Simulation summary

[BLYP+D3] Zn2SSe in P3m1, (11-20) facet, thickness t = 5.8 Å: CBM depth below vacuum = 2.85 eV
[PET-MAD-S 1.6+D3(BJ) (machine-learned potential)] magnesium zinc iodide Mg3ZnI8 in P-3m1: c44 = 6.26 GPa, Γ-point frequency of the computational cell's topmost phonon branch = 267.6 cm⁻¹, enthalpy of mixing ΔH_mix from the P-3m1 end members MgI2 and ZnI2 = 2.294 meV atom⁻¹, Poisson's ratio ν_H in the Hill approximation = 0.240
[PET-MAD-S 1.6 (machine-learned potential)] alpha′-Ag3In in Pm-3m: cell volume per atom = 18.4 A^3/atom [experimental value: volume 17.79 Å³/atom (diffraction)]
[WC] epsilon-FeSi-type nickel monosilicide (remark: doubtful: it includes the strain energy of another functional's geometry): E_f = -0.49 eV/atom [experimental value: NiSi (Pnma): formation enthalpy -86.1 kJ/mol (298 K)]
[PBEsol] tantalum molybdenum carbide TaMoC2 in P-6m2: incompressibility = 339 GPa
[PET-OMat-S+D3(BJ) (machine-learned potential)] tungsten molybdenum sulfide WMoS4 in R3m, neutral W_Mo, 24 atoms per supercell, pure elements as reference: defect formation energy = 0.18 eV
[PBEsol] TiAuAg2 in P4/mmm, (110) surface, 9.5 Å film: mean distance to the closest neighbouring atom = 2.801 Å, distance between the top and bottom atomic planes of the slab = 7.698 Å, minimum nearest-neighbour distance = 2.791 Å
[PBE] Ge3Si3N8 in P-6, neutral Si_Ge, 28 atoms per supercell, pure elements as reference: defect formation energy = -2.34 eV
[PBEsol] Ti3CuAl2 intermetallic in P2/m: average DOS within approximately ±0.2 eV of the Fermi level = 1.060 states/eV per atom, largest atomic spin magnetic moment = 0.001 μ_B
[PBEsol] Sn2Si3 in Cm: a-axis lattice constant = 7.147 Å, b-axis length = 4.126 Å, cell length c = 17.27 Å
[PBEsol+U] CsRbMnHgF6 in F-43m (remark: doubtful: the cell and its end members may not have kept one structure): enthalpy of mixing ΔH_mix from the Fm-3m end members Rb2MnHgF6 and Cs2MnHgF6 = -53.21 meV atom⁻¹
[PBEsol] Al2AsSb in R3m, (11-20) facet, thickness t = 6.3 Å: CBM depth below vacuum = 5.02 eV
[LDA] SrAg2As2 in P4/nmm, (100) surface, 4.4 Å film (remark: doubtful: it includes the strain energy of another functional's geometry): E_surf = 0.78 J m⁻²
[PBEsol] Li4Sn3GeN4O4 in P1: average distance from Ge to its 4 nearest neighbors = 1.845 Å
[PBE] CaMnF4 in I4/mcm, Ba substituting for Ca, 1 in 4: a-axis lattice constant = 5.652 Å, cell length c = 10.91 Å, average nearest-neighbor distance at the 8-coordinate dopant site = 2.658 Å, volume change per atom = 8.109 %
[RPBE] yttrium oxychloride, atomically thin sheet: ionization potential = 7.16 eV